First-principles data

Ag4SnSb [#99] was studied in WC, where its density of states within about 0.4 eV of the Fermi level equals 0.316 states/eV per atom. Ba2ZrTiN4 [#99] (under biaxial strain of +2.4% in the (001) plane) was studied in MACE-MPA-0 (machine-learned potential), where its volume equals 18 Å³ per atom. B19 VPt (uniaxial [001] strain of +4.5%, laterally clamped) was studied in r²SCAN, where its lowest optical phonon at the zone centre (negative if imaginary) equals 76.99 cm⁻¹. BaScCu2Ge2 [P-3m1] was studied in PET-OMat-S (machine-learned potential), where its formation energy equals -0.5 eV per atom. Within HSE06, YAl2B2N5 [#44] is found to have a lowest optical phonon at the zone centre (negative if imaginary) of -46.66 cm⁻¹. Mg2SnS3O [#8] was studied in r2SCAN+D3(BJ) (remark: doubtful), where its mean electronic relative permittivity equals 4.917 and its long-wavelength refractive index (mean over directions) equals 2.217. Ca2PdAu [#225] (under biaxial strain of -0.5% in the (110) plane) was studied in HSE06 (remark: without LO-TO splitting), where its highest zone-center phonon equals 211 cm⁻¹. ZrO2 [C2/m] was studied in LDA, where its volume equals 14 Å³ per atom. Experimentally, ZrO2 (P21/c) has a volume of 11.74 Å³/atom (diffraction). Within B3LYP, ZnV2O6 [C2] (-1.5% biaxial strain in the (100) plane) is found to have a calculated band gap of 4.2 eV. Experiment gives unstrained ZnV2O6 (C2/m) a band gap of 2.09 eV (powder, diffuse reflectance). Within r²SCAN, ordered Ga0.4Al0.6As [#44] is found to have a transverse speed of sound in a polycrystal of 3.264 km/s and an elastic Debye temperature of 380.1 K. Pt2Cu3 [C2/m] was studied in PBEsol, where its longitudinal speed of sound in a polycrystal equals 4.412 km/s, its transverse speed of sound in a polycrystal equals 1.961 km/s and its elastic Debye temperature equals 280.4 K. ScZn2 [P6/mmm] was studied in MACE-MPA-0 (machine-learned potential), where its bulk modulus equals 73 GPa. Within MACE-MPA-0 (machine-learned potential), Sc2CuAg [P4/mmm] (remark: without LO-TO splitting) is found to have a highest zone-center phonon of 183 cm⁻¹. Within HSE06, C15 TaV2 [Fd-3m] (-1.6% biaxial strain in the (111) plane) (remark: without LO-TO splitting) is found to have a highest zone-center phonon of 339 cm⁻¹. Within r2SCAN+rVV10, Zr2SSe2Te [#156] (at the lattice parameters of Ge2SSe2Te) is found to have a mean distance to the nearest neighbour of 2.639 Å and a mean distance from the Zr site to its first shell of neighbours of 2.600 Å. Hf2GaO [#160] (at the lattice parameters of Ti2GaO) was studied in MACE-MPA-0 (machine-learned potential), where its lowest optical phonon at the zone centre (negative if imaginary) equals 125.7 cm⁻¹. Pb3CaTe4 [#65] was studied in GFN1-xTB (tight binding), where its bulk modulus equals 86 GPa. Within r²SCAN, MgAgF4 [#14] is found to have a density of states within about 0.4 eV of the Fermi level of 0.301 states/eV per atom. Ga3AlN3Sb [#8] (at the lattice parameters of In3AlN3Sb) was studied in HSE12s+SOC (remark: doubtful), where its calculated smallest direct gap equals 0.545 eV. Ti2Rh6B [#225] was studied in HSE06, where its volume equals 13 Å³ per atom. Within r²SCAN, HgAl2PbBr4 [#12] (at the lattice parameters of HgTl2PbBr4) is found to have a density of states within about 0.2 eV of the Fermi level of 0.084 states/eV per atom. K2In2SiGe3O12 [P1] was studied in HSE06 (remark: doubtful), where its hole mass (harmonic mean over directions) equals 3.930 m_e. Within GLLB-SC, anticotunnite Li2O (uniaxial strain ε = +1.6% along [100]) is found to have a calculated band gap of 9.6 eV. As measured, unstrained Li2O (Fm-3m) has a band gap of 8.0 eV. ZrMoP [#189] was studied in PBEsol, where its calculated band gap equals 0.0 eV. Within optB88-vdW, Ta3NbAsP3 [Cm] (remark: doubtful: it includes the strain energy of another functional's geometry) is found to have a formation energy of -0.8 eV per atom. Within PET-OMAD-S (machine-learned potential), Ta3ZrW2 [#123] (uniaxial strain ε = +3% along [001]) is found to have a volume of 18 Å³ per atom. Within OFR2, antiperovskite La3AlC is found to have a density of states within about 0.4 eV of the Fermi level of 0.780 states/eV per atom. Within r²SCAN, PbPtWO6 [#149] is found to have a volume of 14 Å³ per atom. LaGaSe2 [P21] was studied in PET-OMAD-S (machine-learned potential), where its bulk modulus equals 51 GPa. Ba2ScRuO6 [#225] was studied in LDA (remark: not the ground state), where its density of states within about 0.2 eV of the Fermi level equals 0.503 states/eV per atom, its spin polarisation near the Fermi level equals 25.37 % and its largest spin moment on one atom equals 1.154 μB. In experiments on Ba2ScRuO6 (Fm-3m), the ordered moment is 2.04 μB (for Ru, 3 K, neutron powder diffraction). ScCo2In [Fm-3m] was studied in MS2, where its density of states within about 0.2 eV of the Fermi level equals 0.305 states/eV per atom and its mean Fermi velocity equals 2.411 10⁵ m/s. Sn3Se4Te2 [P-3m1] (+0.8% uniaxial strain along [11-20]) was studied in rVV10 (remark: doubtful: it relaxed to a cell whose proportions differ from the given one's by over 8%; without LO-TO splitting), where its highest zone-center phonon equals 203 cm⁻¹.